Calculated properties

La1 Nb1 O6 Pt1 (P-1)
functional: HSE06 hybrid DFT
formation energy: -2.30 eV atom⁻¹

H1 Hf1 O1 (P-4m2)
functional: r2SCAN+rVV10
bulk modulus B0: 188 GPa

Cu4 O4 S1 Te1 (P1)
functional: r2SCAN+rVV10
density ρ: 6.15 g/cm^3
energy above the convex hull of competing phases: 51 meV/atom
energy of cohesion: 4.08 eV atom⁻¹
N(EF): 0.10 per eV per atom

Ba5 C2 Cu1 O2 (P2/m)
functional: r2SCAN meta-GGA
calculated bandgap energy: 0.00 eV

F13 Ge2 Sc2 Te1 (P21/c)
functional: G0W0@HSE06
lowest direct QP gap from one-shot GW starting from HSE06: 3.03 eV
Eg^dir − Eg (HSE06+G0W0): 0.31 eV

YGaO2 (P3m1)
functional: r2SCAN meta-GGA
density ρ: 5.53 g/cm^3
energy above the convex hull of competing phases: 87 meV/atom
N(EF): 0.06 per eV per atom

pyroxene-type BiGaO3
functional: r2SCAN+rVV10
density ρ: 7.93 g/cm^3
energy of cohesion: 4.57 eV atom⁻¹

O7 P2 V1 (P21)
functional: r2SCAN+U
average volume per atom: 12.6 Å³/atom
lab value: volume 12.38 Å³/atom (diffraction)

cubic perovskite calcium titanate
functional: r2SCANh
formation energy: -3.41 eV atom⁻¹
lab value: CaTiO3 (β): formation enthalpy -1660.6 kJ/mol (298 K)

Cu1 Pd1 Te3 (P21/m)
functional: r2SCAN+rVV10
average volume per atom: 24.6 Å³/atom

Mo2 P2 Sb3 (Amm2)
functional: r2SCAN+rVV10
total magnetic moment per atom: 0.00 μ_B/atom

B24 C3 O2 (Cm)
functional: r2SCAN+rVV10
total magnetic moment per atom: 0.00 μ_B/atom

Ba1 La1 O6 V2 (P42/mmc)
functional: r2SCAN+U
formation energy: -3.08 eV atom⁻¹

Hf27 Si5 (P21/m), without spin polarization
functional: r2SCAN meta-GGA
density ρ: 12.36 g/cm^3
energy of cohesion: 6.37 eV atom⁻¹
N(EF): 0.566 per eV per atom

C16H8N4Se (P21)
functional: r2SCAN+D4
average volume per atom: 10.5 Å³/atom

Mn2AlGe (P4/mmm)
functional: r2SCAN meta-GGA
formation energy: -0.20 eV atom⁻¹